Within r²SCAN, AlBPSb in P3m1 (at 6 GPa) is found to have a CBM effective mass of 0.27 m_0. Within GGA-PBEsol, face-centered cubic Pd (at 5 GPa) is found to have a volume per atom of 14.2 A^3/atom. When Pd (Fm-3m) at ambient pressure is measured, the volume is 14.75 Å³/atom (diffraction). Within GGA-PBEsol, LiAlGeO4 in I-4 is found to have a crystallographic density Dx of 3.317 g cm⁻³, a ⟨dNN⟩ of 1.802 Å, an a-axis length of 4.572 Å, a unit-cell parameter c of 8.170 Å and an average distance from the Al site to its 4 nearest neighbors of 1.762 Å. Within GGA-PBEsol, SiC in P3m1 (+2% uniaxial strain along [1-100]) is found to have a volume per atom of 10.9 A^3/atom. Measurements on unstrained SiC (R3m) find a volume of 10.33 Å³/atom (diffraction). Within B3PW91, tetragonal ordered Sn0.5Ge0.25Si0.25 in P-4m2 (+1.2% equibiaxial strain in (001)) is found to have a theoretical band gap of 0.16 eV. otavite (CdCO3) (at 3 GPa) was studied in GGA-PBEsol, where its a-axis length equals 4.944 Å, its unit-cell parameter c equals 15.81 Å, its crystallographic density Dx equals 5.133 g cm⁻³, its ⟨dNN⟩ equals 1.488 Å, its distance from cadmium to the closest atom in its first coordination shell equals 2.273 Å and its distance from Cd to its farthest first-shell neighbor equals 2.273 Å. Experimentally, CdCO3 (R-3c) at ambient pressure has a = 4.92, c = 16.295 Å (powder XRD). Experimentally, CdCO3 (calcite type (otavite), R-3c) at ambient pressure has a density of 5.0265 g/cm³ (299 K, X-ray diffraction). Within LDA, AlTi2C MAX phase (+3% equibiaxial strain in (0001)) is found to have a D(E) averaged from about 0.2 eV below to about 0.2 eV above EF of 0.330 states/eV per atom. Within GGA-PBEsol, monoclinic ordered NbAs0.5P1.5 in Cm is found to have a mean bond length at the As site for 6-fold coordination of 2.622 Å and a mean bond length at the P site for 6-fold coordination of 2.620 Å.